DFT results

Q: What does DD-RSH-CAM with spin-orbit coupling give for potassium gold sulfide (KAuS) (Cmcm)?
A: The calculated energy gap is 3.90 eV.

Q: What does r2SCAN give for lithium zirconium nitride (Li2ZrN2) (P-3m1)?
A: The calculated energy gap is 2.12 eV.

Q: What does r2SCAN+rVV10 give for potassium silver selenide (KAgSe2) (P21/c)?
A: The calculated energy gap is 0.60 eV.

Q: What does r2SCAN give for GdFeO3-type BiRhO3?
A: The calculated energy gap is 0.64 eV.
In experiments on BiRhO3 (Pnma), the band gap is 1.3 eV (powder, diffuse reflectance).

Task: estimate the r2SCAN result for Zn2NiTi3O9 (P-3).
Answer: calculated energy gap 2.46 eV

Q: What does r2SCAN give for spinel ZnGa2O4?
A: The calculated energy gap is 3.24 eV.

Task: estimate the r2SCAN+rVV10 result for cesium indium oxide (CsInO2) (Pna21).
Answer: calculated energy gap 2.52 eV

Q: What does r2SCAN+rVV10 give for CdGe7P2 (I-4m2)?
A: The calculated energy gap is 0.00 eV.

Q: What does DD-r2SCANH with spin-orbit coupling give for niobium vanadium oxide (NbVO5) (Cm)?
A: The calculated energy gap is 3.72 eV.

Q: What does PBEsol give for intermetallic DyCuZnGa2 (I4mm) (remark: 4f levels left out)?
A: The calculated energy gap is 0.00 eV.

Q: What does HSE06 give for NdZnPO (R-3m) (remark: 4f levels left out)?
A: The calculated energy gap is 2.03 eV.

Task: estimate the HSE06 result for scandium tantalum oxide (ScTa3O6) (P6322).
Answer: calculated energy gap 2.05 eV

Task: estimate the HSE06 result for Co2O3 (Pbcn).
Answer: calculated energy gap 3.58 eV
As measured, Co2O3 (phase not stated) has a band gap of 1.8 eV (approximate value).

Q: What does DD-RSH-CAM with spin-orbit coupling give for strontium platinum oxide (SrPtO3) (Cmcm)?
A: The calculated energy gap is 3.58 eV.

Task: estimate the r2SCAN+U result for copper platinum oxide (CuPtO2) (Pmna).
Answer: calculated energy gap 0.71 eV

Task: estimate the HSE06 result for strontium calcium iridium oxide (Sr7CaIr2O12) (R32).
Answer: calculated energy gap 1.38 eV

Q: What does r2SCAN give for sodium calcium iodide (NaCaI3) (Fddd)?
A: The calculated energy gap is 4.49 eV.

Task: estimate the r2SCAN+rVV10 result for gallium telluride (Ga7Te10) (R32).
Answer: calculated energy gap 1.15 eV

Task: estimate the HSE06 result for Be2Si3CN4 (I-4m2).
Answer: calculated energy gap 3.48 eV

Q: What does PBE0 give for Na4Al2TaNbO10 (Pm)?
A: The calculated energy gap is 4.87 eV.

Q: What does r2SCAN give for NiGeO3 (R-3)?
A: The calculated energy gap is 2.86 eV.

Q: What does G0W0 with spin-orbit coupling give for lutetium chloride (LuCl3) (R-3c)?
A: The calculated energy gap is 7.74 eV.

Q: What does HSE06 give for ordered Hg0.5Zn0.5Se (P4122)?
A: The calculated energy gap is 2.02 eV.

Q: What does HSE06 give for MgHfO2F2 (Cmmm)?
A: The calculated energy gap is 6.70 eV.